Simulation summary

AM05 run on gamma-Cu3Sn [Fm-3m], at 4 GPa finished: cell volume per atom = 13.5 Å³ per atom [observed: Cu3Sn (Cmcm) at ambient pressure: volume 14.29 Å³/atom (293 K, diffraction)]
PBEsol+DMFT run on ZrTiPt2Si2 [P-4m2] finished: max. long-lived d moment (PM state) = 0.000 μB, largest instantaneous d-shell magnetic moment = 1.566 μB
r²SCAN run on Ag2Sb2MnSe6 [C2, No. 5], C2 ordering, 44% unlike pairs finished: calculated density = 6.222 g cm⁻³, average nearest-neighbor distance = 2.687 Å, unit cell dimension a = 13.35 Å, b = 11.78 Å, c-axis length = 6.799 Å, conventional unit cell angle β = 99.54 deg
LDA run on MgSc2Ir [P4/mmm, No. 123] finished: cell volume per atom = 19.2 Å³ per atom
PET-OMAD-S (machine-learned potential) run on Sc5Ge3 [P63/mcm, No. 193], ε_biax = +1.5% in the (0001) plane finished: cell volume per atom = 20.0 Å³ per atom
MS2 run on SnV2S5Te [P3m1], on the lattice of SnMo2S5Te finished: near-Fermi-level density of states (DOS, window half-width ≈ 0.2 eV) = 0.114 states/eV per atom, spin polarisation of the electronic states near the Fermi level = 63.04 %, max. atomic spin moment ms = 1.161 μB
HSE run on In2Cu2BiSb [P-4m2, No. 115], at 2 GPa (remark: doubtful: the k-mesh, or the interpolation on it, may be too coarse) finished: near-Fermi-level density of states (DOS, window half-width ≈ 0.2 eV) = 0.372 states/eV per atom
r²SCAN run on CoNi2Sn3 [P-3m1], on the lattice of CoNi2Al3 finished: C33 = 650.7 GPa, C44 = 96.29 GPa, ν_VRH = 0.391, polycrystalline P-wave velocity = 6.883 km s⁻¹, vt (polycrystal) = 2.916 km s⁻¹, elastic-constant Debye temperature TD = 433.5 K
GFN1-xTB (tight binding) run on In5GaP6 [P3m1] finished: C44 = 21.74 GPa, ν_VRH = 0.326, empirically estimated Vickers hardness = 4.087 GPa, polycrystalline P-wave velocity = 4.855 km s⁻¹, vt (polycrystal) = 2.466 km s⁻¹, elastic-constant Debye temperature TD = 278.5 K
r²SCAN run on CaMn2O5 [Pmmn, No. 59], +3% strain applied along the [001] axis finished: longest O bond length in the first coordination shell = 1.924 Å, average Poisson strain = -0.534 %
MN12-SX run on C2H4N2O2 [P21/c, No. 14] finished: calculated energy gap = 4.84 eV
r²SCAN run on BaNa2GeSSe3 [Cm], -1% biaxial strain in the (001) plane finished: cell volume per atom = 26.5 Å³ per atom